NiS [F-43m] | DFT-HSE06 | theoretical bandgap: 0.0 eV; vs experiment: NiS (hexagonal NiAs-type, low-temperature phase, P63/mmc): band gap 0.15 eV (single crystal, optical reflectivity)